Simulation summary

With PET-MAD-S 1.6 (machine-learned potential), we obtain for Cd4HgTe5 in Imm2 a shear modulus (VRH average) of 8.85 GPa, an aggregate Young's modulus Y (VRH) of 24.60 GPa, an isotropic Poisson ratio (VRH) of 0.390, a polycrystalline longitudinal sound velocity of 2.845 km s⁻¹, a transverse elastic wave velocity in the polycrystal of 1.208 km s⁻¹ and a Debye temperature from elastic constants of 124.0 K.

With DFT-PBEsol, we obtain for stannite SnHgCu$_{2}$Se$_{4}$ (+1.5% axial strain in the [110] direction) (remark: without LO-TO splitting) a highest Γ-point phonon frequency of 222 cm⁻¹.

With DFT-PBEsol, we obtain for monoclinic CdMgSeTe in No. 9 a B$_{0}$ of 44 GPa.

Calculations on tetragonal InCu$_{2}$AgSe$_{4}$ in No. 121 (at the lattice parameters of AgCd$_{2}$InSe$_{4}$) with DFT-PBEsol yield an average DOS within approximately ±0.2 eV of the Fermi level of 0.841 states/eV per atom.

Calculations on BaZrWO6 in P312 with DFT-HSE06 yield a Debye temperature from elastic constants of 331.4 K.

With DFT-r2SCAN, we obtain for monoclinic Au$_{2}$Ge$_{2}$BiSb in No. 6 a formation energy of 0.12 eV atom⁻¹.

With DFT-r2SCAN, we obtain for Be2Zn3CdSe2Te4 in C2 a frequency of the lowest Γ-point optical mode (negative values denote imaginary frequencies) of 46.52 cm⁻¹.

With DFT-HSE06, we obtain for orthorhombic Be$_{3}$CdS$_{3}$Se in No. 25 (+1.5% axial strain in the [100] direction) an atomic volume of 17.5 Å^3/atom.

With DFT-r2SCAN, we obtain for rhombohedral PbVO$_{2}$ in No. 166 an atomic volume of 14.5 Å^3/atom.

With DFT-HSE06, we obtain for tetragonal PdPtNb$_{2}$ in No. 139 a formation energy of -0.57 eV atom⁻¹.

With HISS, we obtain for NiAs-type TiSe (-2% (11$\bar{2}$0) biaxial strain) an average DOS within approximately ±0.2 eV of the Fermi level of 0.241 states/eV per atom and an average in-plane stress (tensile positive) of -3.775 GPa.

Calculations on MoZr2C3 in P3m1 with PET-OMat-S (machine-learned potential) yield an atomic volume of 15.1 Å^3/atom.

With r²SCAN+rVV10, we obtain for L12 Pt3In in Pm-3m an atomic volume of 16.1 Å^3/atom. Measurements on it find a volume of 15.86 Å³/atom (diffraction).

Calculations on Ba2CuZnGa2 in P-6m2 with DFT-r2SCAN (remark: doubtful) yield a Drude ħω_p (c-axis component) of 1.686 eV and a ρλ figure of merit for c-axis transport of 45.31 10⁻¹⁶ Ω m².

Calculations on cubic Ag$_{3}$Pt in No. 221 (-1% axial strain in the [001] direction) with rSCAN yield a calculated band gap of 0.00 eV.

Calculations on trigonal ZnHgMgS$_{3}$ in No. 156 with HLE17 yield a calculated band gap of 1.78 eV.

Calculations on tetragonal Zn$_{2}$CuTa in No. 99 with DFT-HSE06 yield a calculated band gap of 0.00 eV.

With LAK, we obtain for rhombohedral RbSe$_{3}$Br in No. 160 a calculated band gap of 1.43 eV.

Calculations on Bi4Sb2S3 in P-3m1 with rVV10 yield a frequency of the lowest Γ-point optical mode (negative values denote imaginary frequencies) of -53.75 cm⁻¹.

With PET-MAD-S 1.6 (machine-learned potential), we obtain for rhombohedral Rb$_{3}$SbF$_{6}$ in No. 146 a C$_{44}$ of 5.67 GPa, an isotropic Poisson ratio (VRH) of 0.387, a polycrystalline longitudinal sound velocity of 2.920 km s⁻¹, a transverse elastic wave velocity in the polycrystal of 1.252 km s⁻¹ and a Debye temperature from elastic constants of 153.8 K.

With revTPSS, we obtain for La2RhAu in Amm2 a calculated band gap of 0.00 eV.

With PET-OMat-S (machine-learned potential), we obtain for trigonal Rh$_{9}$Ta$_{2}$Zr in No. 164 (+2% axial strain in the [11$\bar{2}$0] direction) an energy relative to the unstrained structure of 6.283 meV atom⁻¹ and an axial stress under uniaxial loading (tensile positive) of 6.510 GPa.

With DFT-PBEsol, we obtain for rhombohedral HfCdN$_{2}$ in No. 166 (+1.6% (0001) biaxial strain) an atomic volume of 12.7 Å^3/atom.

Calculations on tetragonal Ti$_{3}$Nb in No. 139 with LAK yield an average DOS within approximately ±0.2 eV of the Fermi level of 1.402 states/eV per atom and a mean carrier speed at the Fermi energy of 2.661 10⁵ m/s.

Calculations on rhombohedral CuBiSeTe in No. 166 with DFT-PBEsol yield an atomic volume of 26.4 Å^3/atom.

Calculations on rhombohedral FeLa$_{2}$KO$_{6}$ in No. 148 with r²SCANh yield an atomic volume of 14.0 Å^3/atom.

Calculations on orthorhombic Nb$_{2}$ScB$_{4}$ in No. 71 with WC yield an average DOS within approximately ±0.2 eV of the Fermi level of 0.230 states/eV per atom.

Calculations on rhombohedral In$_{4}$NAs$_{3}$ in No. 160 ((0001) plane strained biaxially by -2.4%, remaining dimensions unchanged) with optB88-vdW yield an average DOS within approximately ±0.2 eV of the Fermi level of 0.114 states/eV per atom, an energy relative to the unstrained structure of 12.50 meV atom⁻¹ and an average in-plane stress (tensile positive) of -3.340 GPa.

Calculations on trigonal Ga$_{2}$Al$_{2}$P$_{3}$Bi in No. 156 with r²SCAN+SOC yield an atomic volume of 22.9 Å^3/atom.

Calculations on K3InBr4 in I4/mmm (+1.2% biaxial strain in the (001) plane) with GW (G₀W₀@PBEsol) yield a calculated band gap of 3.91 eV.

With DFT (LDA), we obtain for tetragonal NiLaAs in No. 109 an atomic volume of 19.4 Å^3/atom.

Calculations on trigonal PbGaIO$_{6}$ in No. 149 with DFT-PBEsol yield a C$_{13}$ of 60.21 GPa, a C$_{33}$ of 115.9 GPa, a C$_{44}$ of 41.65 GPa, an isotropic Poisson ratio (VRH) of 0.309, a polycrystalline longitudinal sound velocity of 4.938 km s⁻¹ and a transverse elastic wave velocity in the polycrystal of 2.595 km s⁻¹.